First-principles data

Compound & Symmetry & Case & Theory & Remark & Result & experiment \\
\hline
GaTiB & P6̄m2 & -1% biaxial strain in the (0001) plane & PBEsol & - & relative change in the (0001) interplanar spacing 0.597 % & - \\
BaSrCuO2Se & I4/mmm & +0.5% biaxial strain in the (001) plane & r2SCAN & - & relative change in the (001) interplanar spacing -0.265 % & - \\
Mo₃SSe₄Te & Cm & - & r²SCAN+D3(BJ) & - & formation energy from the elements -0.7 eV atom⁻¹ & - \\
In2AuAg & Fm-3m & - & PBEsol & without LO-TO splitting & highest optical phonon frequency at Γ 104 cm-1 & - \\
Al2SeS & P2/m & - & MGGAC & - & hole effective mass m_h* harmonically averaged over directions 1.088 mₑ & - \\
AgAu₃La₂ & Pmm2 & on the lattice of La2Au3Cu & HSE06 & - & DOS within ~0.2 eV of E_F 0.627 states/eV per atom & - \\
NaCl-type SrO & - & - & HSE06 & - & computed E_g^dir 4.880 eV & smallest direct gap = 5.79 eV (NaCl type, single crystal, 2 K, direct gap at X point) \\
ordered CsLiCdTe₀.₅Se₁.₅ & C2 & - & PET-OMat-S (machine-learned potential) & - & bulk modulus B_0 19 GPa & - \\
Zr₅TiC₃ & R3 & - & PBEsol & - & single-crystal elastic constant C33 212.3 GPa; single-crystal elastic constant C44 19.88 GPa; VRH Poisson's ratio 0.306 & - \\
Sc₂GeTe₄ & C2/m & - & PET-MAD-S 1.6 (machine-learned potential) & - & average volume per atom 30 Å³ per atom & - \\
FeB-type MnB & - & +1% biaxial strain in the (100) plane & PET-OMat-S (machine-learned potential) & - & minimum optical phonon frequency ω_min at the Γ point (imaginary modes negative) 226.4 cm-1 & - \\
OsRbF₆ & R3̄m & - & optB86b-vdW & - & magnetic moment per atom 0.4 μ_B/atom & - \\
Pt8SnGe & C2/m & - & PBEsol & without LO-TO splitting & highest optical phonon frequency at Γ 243 cm-1 & - \\
Ba3As2P4N8O6 & P-1 & -1.2% uniaxial strain along [001] & r2SCAN & - & length of lattice vector a 6.411 Å; unit-cell parameter b 7.498 Å; c-axis lattice parameter 7.438 Å; density 4.730 g/cm³; ⟨d_NN⟩ 1.753 Å; shortest Ba–neighbor distance in the first coordination shell 2.747 Å & - \\
LaY2Cd & Pmm2 & - & HSE06 & - & computed band gap 0.0 eV & - \\
NaAsS₂ & R3̄m & - & PBEsol & without LO-TO splitting & highest optical phonon frequency at Γ 289 cm-1 & - \\
PtAgNaCl₆ & P312 & - & HSE06 & - & average volume per atom 26 Å³ per atom & - \\
ordered PtS₀.₇₅Se₀.₇₅Te₀.₅ & P3m1 & - & rVV10 & - & formation energy from the elements -0.3 eV atom⁻¹ & - \\
TiSn & P63/mmc & - & HISS & - & computed band gap 0.0 eV & - \\
ordered ZrSi₀.₇₅Ge₀.₂₅Te₀.₅Se₀.₅ & Fmm2 & - & SCAN & doubtful: it includes the strain energy of another functional's geometry & alloy formation enthalpy from the P4mm parent compounds Zr₂Si₂TeSe and Zr₂Ge₂TeSe 4.097 meV atom⁻¹ & - \\
NiCu₂Ta₄ & Cmmm & - & HSE06 & - & DOS within ~0.4 eV of E_F 0.672 states/eV per atom; maximum zone-centre vibrational frequency of the computational cell 305.2 cm-1; alloy formation enthalpy from the P6/mmm parent compounds Ta₄Cu₃ and Ta₄Ni₃ 23.95 meV atom⁻¹ & - \\
chalcopyrite ZnGeAs2 & I-42d & - & r2SCAN & - & average volume per atom 23 Å³ per atom & volume = 22.40 Å³/atom (diffraction) \\
ordered Cd₀.₂₅Hg₀.₂₅Zn₀.₅S & P4̄2m & - & SOGGA & without LO-TO splitting & highest optical phonon frequency at Γ 306 cm-1 & - \\
CdHg2Zn2Te5 & R3m & - & PET-OMAD-S (machine-learned potential) & without LO-TO splitting & highest optical phonon frequency at Γ 184 cm-1 & - \\
Mn₂N & P6₃/mmc & at 6 GPa & PBEsol & without LO-TO splitting & highest optical phonon frequency at Γ 628 cm-1 & - \\
Si₂CSn & Fmm2 & +1.5% biaxial strain in the (010) plane & PBEsol & without LO-TO splitting & highest optical phonon frequency at Γ 674 cm-1 & - \\
ordered TiS₁.₅Te₀.₅ & Pmn2₁ & - & rev-vdW-DF2 & - & average volume per atom 22 Å³ per atom & - \\
ordered Na₁.₇₅Li₀.₂₅Te & P4̄3m & - & PBEsol & - & density 3.057 g/cm³; ⟨d_NN⟩ 3.075 Å; length of lattice vector a 7.169 Å; average distance from Li to its 4 nearest neighbors 3.014 Å; average distance from Na to its 4 nearest neighbors 3.118 Å & - \\
Ba2Zn2SnAs & P-6m2 & - & HSE06 & doubtful: it includes the strain energy of another functional's geometry & formation energy from the elements -0.7 eV atom⁻¹ & - \\
Sr2BiCl2 & I4/mmm & - & HSE06 & - & formation energy from the elements -1.8 eV atom⁻¹ & - \\
Ni₂Ta₅ & I4/mmm & on the lattice of Ta5Pd2 & r²SCAN+rVV10 & - & DOS within ~0.2 eV of E_F 0.981 states/eV per atom & - \\
Sr2Cu2InSi & P4mm & - & HSE06 & - & formation energy from the elements -0.3 eV atom⁻¹ & - \\